OFR2 run on WNb2TiP4 (space group Pmm2, orthorhombic) finished: cell volume per atom = 15 Å³/atom
r2SCAN+rVV10 run on ZnCd5SSe5 (space group R3, rhombohedral), (0001) in-plane biaxial strain of -1% finished: cell volume per atom = 26 Å³/atom
r2SCAN+rVV10 run on TiRh7 (space group Fm-3m) finished: cell volume per atom = 14 Å³/atom
DFT-PBEsol run on AlGa2InSb4 (space group P-42m, tetragonal) finished: cell volume per atom = 30 Å³/atom
PET-OMAD-S (machine-learned potential) run on TaZrMo2P4 (space group Pmm2) finished: cell volume per atom = 15 Å³/atom
r2SCAN+rVV10 run on Hg3TeS2 (space group C2, monoclinic) finished: cell volume per atom = 27 Å³/atom
PET-OMAD-S (machine-learned potential) run on Sr2BaSi6 (space group R-3, rhombohedral) finished: cell volume per atom = 23 Å³/atom
DFT (r2SCAN) run on Al2SbBi (space group P-4m2, tetragonal) finished: cell volume per atom = 31 Å³/atom
DFT (r2SCAN) run on LaNiP (space group I41md) finished: cell volume per atom = 19 Å³/atom
DFT (r2SCAN) run on Sr2P2O2S3 (space group C2/m, monoclinic) finished: cell volume per atom = 20 Å³/atom
WC run on InSc2YN4 (space group Cmmm, orthorhombic), (001) in-plane biaxial strain of +1% finished: cell volume per atom = 13 Å³/atom
PET-MAD-S 1.6+D3(BJ) (machine-learned potential) run on Zn2HgMgS4 (space group R3m, rhombohedral) finished: cell volume per atom = 22 Å³/atom
PET-MAD-S 1.6 (machine-learned potential) run on Nb3VC2P2 (space group P3m1, trigonal) finished: cell volume per atom = 13 Å³/atom
BEEF-vdW run on ZnP2 (zinc diphosphide) (space group P63/mmc, hexagonal) finished: cell volume per atom = 17 Å³/atom; vs expt.: ZnP2 (P41212): volume = 19.99 Å³/atom (diffraction)
PET-OMat-S+D3(BJ) (machine-learned potential) run on ZnCaAsI (space group R-3m, rhombohedral) finished: cell volume per atom = 27 Å³/atom
hybrid DFT (HSE06) run on Al7P6Sb (space group R3m, rhombohedral) finished: cell volume per atom = 22 Å³/atom